PBEsol predicts that the PtPb<sub>4</sub>(100) surface (space group P4/nbm, No. 125) (thickness t = 6.7 Å) has an average nearest-neighbor distance of 2.850 Å, a slab thickness between the outermost nuclei of 4.283 Å and a minimum nearest-neighbour distance of 2.801 Å.
PW91 predicts that the Pt<sub>2</sub>GeSi(100) surface (space group Pmn2<sub>1</sub>, No. 31) (thickness t = 3.6 Å) has a vacuum work function of 4.7 eV.
PET-OMAD-S (machine-learned potential) gives diyttrium carbide electride an average volume per atom of 22 Å3/atom. When it is measured, the volume is 22.71 Å³/atom (diffraction).
MACE-MPA-0 (machine-learned potential) predicts that HfTi2SiO8 (space group Pm) has a largest normal-mode wavenumber at the simulation cell's Brillouin-zone center of 832.8 1/cm.